{"formula": "CsCu4S3", "sg": "P4/mmm", "xc": "r2SCAN+rVV10, from the optical spectrum", "plasma energy of the free electrons [eV]": 2.05}
{"formula": "Zr6RuSb2", "sg": "P-62m", "case": "wavelength: 633, thickness: 10", "xc": "r2SCAN, from the optical spectrum", "plasma energy of the free electrons [eV]": 3.01}
{"formula": "Sr2 Zn3", "sg": "Immm, No. 71", "case": "wavelength: 555, thickness: 10", "xc": "PBEsol, from the optical spectrum", "plasma energy of the free electrons [eV]": 3.82}
{"formula": "P1 Ru1 Sc1", "sg": "P-62m, No. 189", "case": "wavelength: 633, thickness: 10", "xc": "r2SCAN+rVV10, from the optical spectrum", "plasma energy of the free electrons [eV]": 4.13}
{"formula": "ZrAs2", "sg": "P4/nmm", "case": "wavelength: 633, thickness: 10", "xc": "r2SCAN, from the optical spectrum", "plasma energy of the free electrons [eV]": 5.25}
{"formula": "Pb2 Pd1", "sg": "I4/mcm, No. 140", "xc": "r2SCAN, from the optical spectrum", "plasma energy of the free electrons [eV]": 5.84}
{"formula": "Cd1 Hg3 Se1", "sg": "P4/nmm, No. 129", "xc": "r2SCAN+rVV10, from the optical spectrum", "plasma energy of the free electrons [eV]": 4.09}
{"formula": "Ag2Te3Se", "sg": "P-3m1", "case": "wavelength: 633, thickness: 10", "xc": "PBEsol, from the optical spectrum", "plasma energy of the free electrons [eV]": 4.39}
{"formula": "Ac1 Ba1 Te2", "sg": "R-3m, No. 166", "xc": "r2SCAN+rVV10, from the optical spectrum", "plasma energy of the free electrons [eV]": 3.78}
{"formula": "321 phase Nb3CAs2", "case": "wavelength: 633, thickness: 10", "xc": "r2SCAN+rVV10, from the optical spectrum", "plasma energy of the free electrons [eV]": 3.49}
{"formula": "In1 Mg3 S4", "sg": "P4/mmm, No. 123", "xc": "r2SCAN+rVV10, from the optical spectrum", "plasma energy of the free electrons [eV]": 3.52}
{"formula": "Cu1 K1 Te2", "sg": "I4/mmm, No. 139", "xc": "r2SCAN+rVV10, from the optical spectrum", "plasma energy of the free electrons [eV]": 5.05}
{"formula": "Ba2HgTe", "sg": "Fm-3m", "case": "wavelength: 800, thickness: 10", "xc": "PBEsol, from the optical spectrum", "plasma energy of the free electrons [eV]": 3.74}
{"formula": "Au3 In2 Li6 Sb1", "sg": "I-4m2, No. 119", "xc": "r2SCAN, from the optical spectrum", "plasma energy of the free electrons [eV]": 5.48}
{"formula": "Al2 Ba1 Ge2", "sg": "I4/mmm, No. 139", "xc": "r2SCAN, from the optical spectrum", "plasma energy of the free electrons [eV]": 2.08}
{"formula": "Au3 Rb2", "sg": "Immm, No. 71", "xc": "r2SCAN+rVV10, from the optical spectrum", "plasma energy of the free electrons [eV]": 4.07}
{"formula": "In2 Sr1", "sg": "P6_3/mmc, No. 194", "xc": "r2SCAN, from the optical spectrum", "plasma energy of the free electrons [eV]": 1.64}
{"formula": "Ca1 Ge1 Hg1", "sg": "P6_3/mmc, No. 194", "xc": "r2SCAN, from the optical spectrum", "plasma energy of the free electrons [eV]": 1.76}
{"formula": "LiGe", "sg": "P4/mmm", "case": "wavelength: 633, thickness: 10", "xc": "PBEsol, from the optical spectrum", "plasma energy of the free electrons [eV]": 9.56}
{"formula": "Al3 B4 Hf1 Mg4", "sg": "P-6m2, No. 187", "xc": "r2SCAN, from the optical spectrum", "plasma energy of the free electrons [eV]": 6.64}
{"formula": "B2 Pd3 Sr1", "sg": "P6/mmm, No. 191", "xc": "r2SCAN, from the optical spectrum", "plasma energy of the free electrons [eV]": 4.50}
{"formula": "1T-NbSe2", "sg": "P-3m1", "xc": "r2SCAN+rVV10, from the optical spectrum", "plasma energy of the free electrons [eV]": 4.15, "experimental value": "NbSe2 (P63/mmc): plasma energy = 1.21 eV (along c, from the integrated optical conductivity, on a single crystal)"}
{"formula": "Hg1 In1 Li1 Mg1", "sg": "F-43m, No. 216", "xc": "r2SCAN, from the optical spectrum", "plasma energy of the free electrons [eV]": 5.45}
{"formula": "Ba1 P2 Pt2 Sr1", "sg": "P-3m1, No. 164", "case": "wavelength: 544, thickness: 10", "xc": "r2SCAN+rVV10, from the optical spectrum", "plasma energy of the free electrons [eV]": 4.82}